monoclinic OsSi₁₅C₁₆ [Cm, no. 8] | r2SCAN | density: 3.96 g/cm³ | energy above competing phases: 142 meV/atom | cohesive energy: 6.40 eV/atom
WC-type TaN | r2SCAN | elongation of the equilibrium shape: 1.07 | flatness of the equilibrium shape: 1 | share of the equilibrium shape on its main form of face: 20 % | mean surface energy of the equilibrium shape: 3.28 J/m² | formation energy of a 5 nm particle: -1.065 eV per atom | sphericity of the equilibrium shape: 0.98
trigonal SrRhTeO₆ [P312, no. 149] | HSE06 | computed least direct gap: 1.81 eV
Ti48AlC8O16 [P31m], no spin | r2SCAN | energy of formation: -1.50 eV/atom
orthorhombic Fe₅Ni₆Ge [Immm, no. 71], (123) surface | r2SCAN | adsorption energy of H by r2SCAN: -0.68 eV | adsorption energy of CH3 by r2SCAN: 0.23 eV | adsorption energy of H less that of CH3 by r2SCAN: -0.91 eV
BaHfN2 [P4/nmm], K on Ba's site | r²SCAN, against HSE06's band edges | defect's donor level, below the conduction-band bottom: 2.25 eV | defect's acceptor level, above the valence-band top: 0.04 eV | defect's deepest level, from the nearer band edge: 0.04 eV
rhombohedral La₆UO₁₂ [R3̄, no. 148] | r2SCAN | density: 6.62 g/cm³ | energy above competing phases: -54 meV/atom | cohesive energy: 7.06 eV/atom
triclinic BaGa₂GeS₆ [P1, no. 1] | an optimally tuned hybrid (PBE-based) | tuned share of exact exchange at short range: 29.7 % | spread of the Wannier function that it's tuned on: 2.37 Å²
DyGa2 [P6/mmm] | r2SCAN | shear modulus: 64 GPa | Young's modulus: 153 GPa
AgCd2GaS4 [Pmn21], neutral Ag vacancy | r²SCAN+rVV10 | change of the net moment by a vacancy: 0.00 μB
tetragonal ScZr₁₂In₃ [P4/mmm, no. 123] | r2SCAN | density: 6.81 g/cm³ | energy above competing phases: 29 meV/atom | cohesive energy: 5.17 eV/atom | states at Fermi level: 0.98 per eV per atom
tetragonal ScSiO [P4/nmm, no. 129] | r2SCAN | bulk modulus: 115 GPa
orthorhombic AgPbBr₃ [Cmcm, no. 63], (132) surface | r²SCAN+rVV10 | surface energy: 0.32 J/m2
orthorhombic Mg₂PN₃ [Cmc2₁, no. 36] | HSE06 | computed band gap: 5.14 eV; vs experiment: band gap = 5.0 eV (powder, diffuse reflectance)
rhombohedral Pb₂HfZrO₆ [R3, no. 146], (011̄2) surface, same facet, different termination | r2SCAN (remark: may be polar) | surface energy: 1.14 J/m2
trigonal TiRhZn [P3̄m1, no. 164], (0001) surface, slab: large | BEEF-vdW, on RPBE's structures | adsorption energy of C by BEEF-vdW: 1.41 eV | adsorption energy of CH3 by BEEF-vdW: 0.15 eV | adsorption energy of C less that of CH3 by BEEF-vdW: 1.26 eV